Compound; Symmetry; Case; experiment; Functional; Remark; Result
rhombohedral GeCrTe3; R-3, No. 148; +2% biaxial strain parallel to (0001); unstrained GeCrTe3 (layered van der Waals honeycomb, R-3): saturation moment per atom = 0.6 μB (single crystal, 2 K, isothermal magnetization); DFT-LDA; -; total magnetic moment per atom 0.6 μB/atom
hexagonal LiHgC12; P6/mmm, No. 191; -; -; GGA-PBE; doubtful; lattice constant c 12.13 angstrom
tetragonal VWN2Se2; P4/mmm, No. 123; -3% biaxial strain parallel to (001); -; r2SCAN+rVV10; -; total magnetic moment per atom 0.3 μB/atom
trigonal LaY2TiO6; P3m1, No. 156; -; -; MACE-MPA-0 (machine-learned potential); -; enthalpy of formation -3.3 eV atom⁻¹
trigonal Mg6S2Se3Te; P3m1, No. 156; -; -; PET-OMAD-S+D3(BJ) (machine-learned potential); -; bulk modulus K 50 GPa
HoMo2Fe10; Immm; -; -; GGA-PBE; -; volume per atom 13 Å³/atom
monoclinic NbNiGe2Si2; C2, No. 5; -; -; GGA-PBE; -; volume per atom 15 Å³/atom
hexagonal Mn2SeTe; P-6m2, No. 187; -; -; PET-OMat-S (machine-learned potential); -; lowest q = 0 optical phonon frequency ν_opt (minus sign if imaginary) 108.8 cm-1
wurtzite magnesium telluride; P6_3mc, No. 186; -; volume = 32.42 Å³/atom (diffraction); WC; -; volume per atom 33 Å³/atom
BiSbTe3; -; sheet, in-plane strain: +1%, biaxial; -; PBE0@PBE; doubtful; electron affinity 4.0 eV
Sr6SiGeO2; Pmma; +2.4% biaxial strain in the (001) plane; -; r2SCAN meta-GGA; -; calculated VBM–CBM gap 0.5 eV
KFeSe2; C2/c; -1.5% biaxial strain in the (001) plane; -; GGA-PBEsol; -; "cell length a 7.009 angstrom; b 11.35 angstrom; lattice constant c 5.448 angstrom; density ρ 4.204 g/cm^3; average nearest-neighbour interatomic distance 2.563 angstrom; minimum distance from Se to its nearest neighbors 2.307 angstrom"
Zr2InC MAX phase; -; -1% biaxial strain parallel to (0001); -; PET-MAD-S 1.6 (machine-learned potential); -; volume per atom 18 Å³/atom
tetragonal hafnium(IV) oxide; P4_2/nmc, No. 137; -; HfO2 (phase not stated): formation enthalpy = -1118 kJ/mol (298 K); r2SCAN meta-GGA; doubtful: it includes the strain energy of another functional's geometry; enthalpy of formation -3.7 eV atom⁻¹
orthorhombic Ge2ZrTiO6; Amm2, No. 38; -; -; GGA-PBE; -; hole conductivity effective mass (directional harmonic mean) 0.843 m_e
hexagonal Al2NI; P-6m2, No. 187; at the lattice parameters of Ga2NI; -; r2SCAN+rVV10; -; D(E) averaged from about 0.2 eV below to about 0.2 eV above E_F 0.171 states/eV per atom
zinc blende SiGe; -; -; -; optB88-vdW; -; bulk modulus K 71 GPa
tetragonal MnFeGe4; I422, No. 97; +1% biaxial strain parallel to (100); -; GGA-PBEsol; -; volume per atom 14 Å³/atom
tetragonal erbium orthoniobate; I-4m2, No. 119; -2% biaxial strain parallel to (001); -; GGA-PBEsol; -; volume per atom 14 Å³/atom
B2 LaZn; -; -; volume = 26.37 Å³/atom (diffraction); PET-OMAD-S (machine-learned potential); -; volume per atom 25 Å³/atom
orthorhombic Ta2Nb2AsP3; Pmm2, No. 25; uniaxial [100] strain of +2.4%; -; r2SCAN meta-GGA; -; "E(ε) − E(0) 7.282 meV/atom; applied uniaxial stress (σ > 0 for tension) 6.017 GPa"
Li5Cl4Br; I4/mmm; at 16 GPa; -; GGA-PBEsol; -; hole conductivity effective mass (directional harmonic mean) 0.711 m_e
orthorhombic Ti2GaAl; Cmmm, No. 65; -; -; GGA-PBEsol; -; "shear sound speed (polycrystalline) 3.779 km s⁻¹; Debye temperature Θ_D from the average sound velocity 501.9 K"
rhombohedral B2NP; R3m, No. 160; -; -; r2SCAN meta-GGA; -; effective mass of electrons 0.40 m_e